Calculations on tetragonal Ba2Y2O4IBr [P4mm] with MN12-SX yield a computed smallest direct gap of 3.728 eV.

Measurements on BaTa2O6 (tetragonal, P4/mbm) find a band gap of 3.8 eV. With HSE06, we obtain for BaTa2O6 [C2/m] a computed smallest direct gap of 5.681 eV and a hole mass (harmonic mean over directions) of 1.280 m_e.

With GGA-PBEsol, we obtain for tetragonal Cd2GeSiP4 [I-4] a computed smallest direct gap of 1.350 eV.

With PBEsol+D3(BJ), we obtain for tetragonal CO2 [P4_2/mnm] (at a pressure of 4 GPa) a computed smallest direct gap of 7.460 eV.

Calculations on PbZrO3 [P4mm] (on the lattice of PbSnO3) with optB86b-vdW yield a computed smallest direct gap of 2.545 eV.

In the lab, Sr2Nb2O7 (layered perovskite, Cmc21) shows a band gap of 3.9 eV. With B1WC, we obtain for Sr2Nb2O7 [C2/m] a computed smallest direct gap of 5.701 eV.

With HSEsol, we obtain for trigonal In4Al2P5As [P3m1] a computed smallest direct gap of 1.481 eV.

In experiments on MgZnO2 (alloy, P63mc), the band gap is 4.5 eV (film). Calculations on MgZnO2 [C2/m] (-3% biaxial strain in the (001) plane) with HSE06 yield a computed smallest direct gap of 4.244 eV.

Calculations on monoclinic HfGeO4 [Pc] (using the HfZrO4 cell parameters) with GGA-PBEsol yield a computed smallest direct gap of 2.543 eV.

Calculations on hexagonal Cs2NaP [P6_3/mmc] with B1WC yield a computed smallest direct gap of 1.361 eV.

With GGA-PBEsol, we obtain for Li2BeSiTe4 [P1] (+4.5% biaxial strain in the (001) plane, other dimensions held) a computed smallest direct gap of 0.713 eV.

Calculations on orthorhombic C5H12Cl2N2Pd [P2_12_12_1] with HSE06 yield a computed smallest direct gap of 3.881 eV.

Calculations on monoclinic ordered Sn0.45Ge0.15Si0.4 [C2] (ε_[001] = -1%, uniaxial) with HSE06 yield a computed smallest direct gap of 0.437 eV.

With GW (G₀W₀@r2SCAN), we obtain for C46H54Si2 [P-1] a computed smallest direct gap of 2.620 eV.

Calculations on cubic K4Ta3NbO12 [Im-3m] with LDA yield a computed smallest direct gap of 1.898 eV.

Calculations on an isolated sheet of SnInSbTe4 with r²SCAN yield a computed smallest direct gap of 0.845 eV.

With rVV10, we obtain for triclinic C4H4GaI3N2 [P-1] ((010) in-plane biaxial strain of -3.6%) a computed smallest direct gap of 2.016 eV.

As measured, unstrained ScVO4 (I41/amd) has an optical gap of 3.49 eV (77 K, lowest band of the luminescence excitation spectrum). With TASK, we obtain for zircon-type ScVO4 [I4_1/amd] ((110) in-plane biaxial strain of -3%) a computed smallest direct gap of 3.627 eV.

Calculations on rhombohedral Ge6SnSe8 [R-3] (+3.6% shear, axes [1-100] and [0001]) with HSE06 yield a computed smallest direct gap of 0.946 eV.

With LC-ωPBE, we obtain for tetragonal MgAg2F8 [I422] a computed smallest direct gap of 8.873 eV and a median energy of the optical transitions of 12.69 eV.

Calculations on tetragonal CsNa2AsSe4 [I-42m] with r²SCAN yield a computed smallest direct gap of 1.648 eV.

With HISS, we obtain for ZrHfSe2Te2 [P2/m] (+1.5% uniaxial strain along [100]) a computed smallest direct gap of 0.487 eV.

In experiments on unstrained Cu2CdGeS4 (orthorhombic wurtzite-like, Pmn21), the band gap is 2.05 eV (quoted from earlier experiment). Calculations on wurtzite-stannite Cu2CdGeS4 ((010) in-plane biaxial strain of -0.5%) with HSE06 yield a computed smallest direct gap of 1.812 eV, an energy relative to the unstrained cell of 0.121 meV/atom and a mean in-plane stress, positive in tension of -0.664 GPa.

With HSE06+D3(BJ), we obtain for RbAs4N3O6 [P6/mmm] a computed smallest direct gap of 4.483 eV, a hole mass (harmonic mean over directions) of 1.879 m_e and a median energy of the optical transitions of 8.711 eV.

Calculations on monoclinic PbSbSe2I [C2/m] (at a pressure of 4.5 GPa) with GLLB-SC yield a computed smallest direct gap of 1.687 eV.

Calculations on Cd3Zn2Se2Te3 [R3m] (+2.25% shear strain between [1-100] and [0001]) with r²SCAN yield a computed smallest direct gap of 0.797 eV.

Calculations on cubic SrZnYTaO6 [F-43m] with PBEsol+SOC yield a computed smallest direct gap of 2.701 eV.

With SCAN, we obtain for triclinic MgGa2SSe3 [P1] (ε_[001] = -1%, uniaxial) a computed smallest direct gap of 2.577 eV.

Calculations on Zn2Sn2AsP2Sb [P1] with r²SCAN yield a computed smallest direct gap of 0.498 eV.

With HSE06+D3(BJ), we obtain for Hf3SSe5 [P31m] a computed smallest direct gap of 2.097 eV.

With HSE06, we obtain for RhSnTe [P21/c] (+1.5% biaxial strain in the (010) plane) a computed smallest direct gap of 0.710 eV, an energy relative to the unstrained cell of 6.145 meV/atom and a mean in-plane stress, positive in tension of 3.015 GPa.

Calculations on orthorhombic ScGeNO2 [Imma] (using the ScTiNO2 cell parameters) with GGA-PBEsol yield a computed smallest direct gap of 0.795 eV.